First-principles data

## TiP2O6F2 (space group P-3), at 1 GPa
HSE06+BSE results
binding energy of the lowest direct exciton: 1.356 eV
energy of the lowest bright exciton: 3.618 eV
refractive index at 589 nm with excitons: 1.929

## Si3CGe2 (space group P-4m2)
r²SCAN+D3(BJ) results
calculated band gap: 0.00 eV

## U2Fe2Ga (space group P4/mbm)
DFT-HSE06 results
remark: doubtful: it includes the strain energy of another functional's geometry
energy of formation: 0.34 eV per atom

## NiMo2Si2 (space group C2/m), -1% uniaxial strain along [001]
DFT-r2SCAN results
volume: 13.2 Å³ per atom

## Sc3CoIn (space group P6_3/mmc), -2.4% uniaxial strain along [1-100], other dimensions held
MACE-MPA-0 (machine-learned potential) results
energy relative to the unstrained cell: 4.134 meV/atom
uniaxial stress, positive in tension: -2.771 GPa

## TaS2 (space group P4_2/mnm)
DFT (LDA) results
volume: 19.1 Å³ per atom
measured: TaS2 (Fmm2): volume = 35.06 Å³/atom (diffraction)

## Ga7P3AsSb3 (space group Imm2)
DFT-r2SCAN results
remark: doubtful: it includes the strain energy of another functional's geometry
energy of formation: 0.06 eV per atom

## CO2 phase I, at 6 GPa
GW (G₀W₀@PBE) results
calculated band gap: 10.68 eV

## InGaP2 (space group P3m1)
HSE06@PBE results
calculated band gap: 1.45 eV
measured: Ga0.5In0.5P (alloy, F-43m): band gap = 1.9 eV (298 K, direct, random alloy (disordered Ga/In))

## Mo2S3 (space group P2_1/m), +1.5% biaxial strain in the (001) plane
PET-MAD-S 1.6 (machine-learned potential) results
energy relative to the unstrained cell: 3.387 meV/atom
mean in-plane stress, positive in tension: 2.122 GPa

## chalcopyrite ZnSnAs2 (space group I-42d), +0.8% uniaxial strain along [110]
DFT-HSE06 results
lattice constant a: 5.904 Å
lattice constant c: 11.73 Å
density: 5.423 g/cm³
mean distance to the nearest neighbour: 2.517 Å
shortest distance from Zn to its first shell of neighbours: 2.484 Å
longest distance from Zn to its first shell of neighbours: 2.491 Å
measured: unstrained ZnSnAs2 (I-42d): a = 5.851, c = 11.703 Å (experimental value quoted from earlier work), density = 5.53 g/cm³ (298 K, pycnometry)

## Pd5Bi (space group Cmme)
DFT-r2SCAN results
density of states within about 0.4 eV of the Fermi level: 0.698 states/eV per atom
shear modulus (Hill average): 35.69 GPa
Young's modulus (Hill average): 99.32 GPa
Poisson's ratio (Hill average): 0.392
longitudinal speed of sound in a polycrystal: 3.998 km/s
transverse speed of sound in a polycrystal: 1.688 km/s

## Sr4PbSeI2 (space group P2/m)
optB88-vdW results
volume: 38.4 Å³ per atom

## NbWPt2Te8 (space group Pmm2)
r²SCAN+rVV10 results
energy of formation: -0.20 eV per atom

## Ti6CoPt (space group I4/mmm), +1% biaxial strain in the (001) plane
DFT-r2SCAN results
remark: doubtful: the average over energy may be far from the value at the Fermi level itself, and can even change the other way
density of states within about 0.2 eV of the Fermi level: 1.187 states/eV per atom

## Hf3Pd2Al3 (space group P-62m)
PET-MAD-S 1.6 (machine-learned potential) results
lowest optical phonon at the zone centre (negative if imaginary): 82.93 cm⁻¹

## MgNbRh2 (space group Fm-3m), on the lattice of MgNbFe2
DFT-r2SCAN results
calculated band gap: 0.00 eV

## TaHf6 (space group I4/mmm)
DFT-HSE06 results
calculated band gap: 0.00 eV

## CaTiH5 (space group Imma)
vdW-DF2 results
remark: doubtful: it includes the strain energy of another functional's geometry
energy of formation: -0.38 eV per atom

## Sr2FeZnO6 (space group Fm-3m)
DFT (LDA) results
net moment: 0.40 μB per atom

## BaSrBiSbO6 (space group F-43m)
MS-PBEl results
energy of formation: -1.95 eV per atom

## Sc4In2GaN7 (space group I4mm)
PET-OMAD-S (machine-learned potential) results
energy of formation: -1.13 eV per atom

## Zr3GeO8 (space group I-42m)
DFT-HSE06 results
lattice constant a: 5.003 Å
lattice constant c: 10.46 Å
density: 6.019 g/cm³
mean distance to the nearest neighbour: 1.940 Å
shortest distance from O to its first shell of neighbours: 1.772 Å
longest distance from O to its first shell of neighbours: 2.170 Å
measured: a = 5.005, c = 10.55 Å (neutron diffraction)

## Zr4Fe2Pt2SbAs3 (space group C2), -4.5% biaxial strain in the (100) plane
DFT-PBEsol results
volume: 17.4 Å³ per atom

## Zr4GaCdC2 (space group P-6m2)
DFT-HSE06 results
calculated band gap: 0.00 eV

## LuScTl2Se4 (space group P2/m)
DFT-r2SCAN results
hole mass (harmonic mean over directions): 0.261 m_e
shear modulus (Hill average): 28.10 GPa
Young's modulus (Hill average): 70.32 GPa
Poisson's ratio (Hill average): 0.251
longitudinal speed of sound in a polycrystal: 3.422 km/s

## Nb4W2CoCu (space group R-3m)
DFT-PBEsol results
density of states within about 0.2 eV of the Fermi level: 0.805 states/eV per atom
spin polarisation near the Fermi level: 19.59 %
largest spin moment on one atom: 0.985 μB

## YCu2O4 (space group I4_1/a)
SevenNet-0 (machine-learned potential) results
bulk modulus: 151 GPa

## PtCoAl (space group P-62m)
DFT-PBEsol results
net moment: 0.38 μB per atom

## CsCd4Bi3 (space group P4/mmm)
MACE-MPA-0 (machine-learned potential) results
energy of formation: -0.13 eV per atom

## Fe2Ru9Pd (space group P4/mmm)
PET-OMat-S (machine-learned potential) results
volume: 13.4 Å³ per atom

## Ba2NiAl (space group R3m), on the lattice of Ba2IrAl
DFT-PBEsol results
density of states within about 0.2 eV of the Fermi level: 1.070 states/eV per atom
mean Fermi velocity: 2.941 10⁵ m/s
elastic constant C11: 22.50 GPa
elastic constant C12: 26.28 GPa
elastic constant C13: 6.51 GPa
elastic constant C33: 17.46 GPa